Calculated properties

Co₂AuSn (space group P4/mmm) ((100) in-plane biaxial strain of +1%) was studied in LDA (VWN), where its net magnetic moment μ equals 0.29 Bohr magnetons per atom.

Within HSE06, MnCu₄S₅ (space group I4̄) ((001) in-plane biaxial strain of -2%) is found to have a net magnetic moment μ of 0.10 Bohr magnetons per atom.

PrAg₂Ga₂ (space group I4/mmm) was studied in WC, where its net magnetic moment μ equals 0.46 Bohr magnetons per atom.

In the lab, Fe0.5Co0.5 (Pm-3m) shows a saturation moment per atom of 2.42 μB (magnetization). CoFe (space group P-3m1) was studied in TASK (remark: not the ground state), where its net magnetic moment μ equals 2.31 Bohr magnetons per atom.